SnGeSi4 [P3m1, no. 156] by DFT (PBEsol) (remark: doubtful: the gap is so narrow that the bands may be crossed or inverted) -> computed band-gap energy 0.07 eV
GaTl2La3 [P-3m1, no. 164] by hybrid DFT (HSE06) -> computed band-gap energy 0.00 eV
α-AgGaO2 [R-3m], +6.75% shear strain between [1-100] and [11-20] by DFT (PBEsol) -> computed band-gap energy 0.56 eV [expt.: unstrained AgGaO2 (R-3m): optical gap = 2.4 eV (powder, optical onset)]
NiPt2CoSi2 [R3m, no. 160] by SCAN+rVV10 -> computed band-gap energy 0.00 eV
CsK2LaI6 [R3] by DD-PBE0+SOC -> computed band-gap energy 5.91 eV
half-Heusler ScPtSb [F-43m] by hybrid DFT (HSE06) -> computed band-gap energy 0.97 eV
RaNa2SiS4 [I-42m, no. 121] by hybrid DFT (HSE06) -> computed band-gap energy 4.09 eV
CuC4N3 [Ima2, no. 46] by HSE06+D3 -> computed band-gap energy 4.15 eV
RbKCd2Cl4Br2 [I4/mmm] by hybrid DFT (HSE06) -> computed band-gap energy 2.64 eV
NOF [P212121], at 4.5 GPa by DFT (LDA) (remark: doubtful: the cells may differ in a second way, such as a distortion that only some of them made, so their differences needn't come from the stated change) -> computed band-gap energy 2.60 eV
β-gallium oxide [C2/m, no. 12] by DD-r²SCANH -> computed band-gap energy 5.50 eV [expt.: band gap = 4.9 eV (monoclinic)]
tetragonal PbTiO3 [P4mm] by GW (G₀W₀@HSE06) -> computed band-gap energy 3.84 eV
HfGeO4 (hafnium germanate) [Pmn21, no. 31], with the lattice vectors of HfZrO4 by hybrid DFT (HSE06) -> computed band-gap energy 2.65 eV
SnFBr [C2/m, no. 12], at a pressure of 4 GPa by DD-PBE0 -> computed band-gap energy 2.95 eV
ZrSrSeO6 [P312, no. 149], with the lattice vectors of SrZrTeO6 by GW (G₀W₀@PBEsol) -> computed band-gap energy 3.64 eV
MgTe (magnesium telluride) [R3m, no. 160], (0001) in-plane biaxial strain of -0.5% by r²SCAN0 (remark: doubtful: the k-mesh, or the interpolation on it, may be too coarse) -> computed band-gap energy 4.32 eV [expt.: unstrained MgTe (phase not stated): band gap = 3.49 eV]
ScFeIn [I4mm] by BEEF-vdW -> computed band-gap energy 0.00 eV
wolframite nickel tungstate, (001) in-plane biaxial strain of +2% by DFT (PBEsol) (remark: not the ground state) -> computed band-gap energy 0.52 eV [expt.: NiWO4 (P2/c): optical gap = 3.0 eV (from a Tauc plot that assumes an indirect gap, at room temperature, by optical absorption, on a platelet of compacted powder)]
Ta2WTi [Fm-3m] by rMS-RPBEl -> computed band-gap energy 0.00 eV
K2FrI2Br [Cm, no. 8] by hybrid DFT (HSE06) -> computed band-gap energy 4.61 eV
InGaAs2 [R-3m, no. 166] by hybrid DFT (HSE06) -> computed band-gap energy 0.00 eV [expt.: Ga0.5In0.5As (alloy, F-43m): band gap = 0.75 eV]
NiGaO3 [P63/mmc] by hybrid DFT (HSE06) -> computed band-gap energy 0.00 eV
GaAlN2 [P-4m2, no. 115], 2/2 superlattice by evGW0@r²SCAN -> computed band-gap energy 4.50 eV
Na2ZrO3 (sodium zirconate) [C2/c, no. 15] by DD-RSH-CAM -> computed band-gap energy 7.42 eV
scheelite-type CaMoO4 [I41/a] by DFT (r2SCAN) -> computed band-gap energy 3.81 eV [expt.: band gap = 3.79 eV (tetragonal scheelite, powder, UV-vis diffuse reflectance)]
LiAgIn2 [Fm-3m] by DFT (PBEsol) -> computed band-gap energy 0.00 eV
ZnSe (zinc selenide) [P42/mnm, no. 136] by r²SCANh -> computed band-gap energy 2.61 eV [expt.: ZnSe (zincblende, F-43m): band gap = 2.7 eV (298 K)]
AuPdSrSi2 [I-4m2, no. 119], uniaxially strained by -2.4% along [110] by r²SCAN+SOC -> computed band-gap energy 0.00 eV
RhTiAs [F-43m, no. 216] by DFT (LDA) -> computed band-gap energy 0.79 eV
Cd2MgSe3 [P63mc, no. 186] by hybrid DFT (HSE06) -> computed band-gap energy 2.05 eV
PbCdF6 [R-3, no. 148], (0001) in-plane biaxial strain of +3% by DD-RSH-CAM -> computed band-gap energy 7.58 eV
TiScP2 [I41/amd, no. 141] by hybrid DFT (HSE06) -> computed band-gap energy 0.00 eV